According to GGA-PBEsol, Pb2CdSn2Te5 (lead cadmium tin telluride) in No. 99 has a formation enthalpy of -0.15 eV/atom.

At the r²SCAN level, CdHgSe2 in R3m shows a ΘD (elastic) of 158.9 K.

According to r²SCAN, beta-V2Mn2O7 (+1.5% uniaxial strain along [100]) has a maximum site-projected spin moment of 4.381 μB, a strain energy of 0.645 meV/atom and a longitudinal stress in uniaxial tension (+) or compression (−) of 1.063 GPa. As measured, unstrained V2Mn2O7 (alpha, triclinic, P-1) has an ordered moment of 5.19 μB (single crystal, for Mn, 4 K, single-crystal neutron diffraction refinement).

According to SevenNet-l3i5 (machine-learned potential), Zn2HfGeO6 in R3 has a formation enthalpy of -2.07 eV/atom.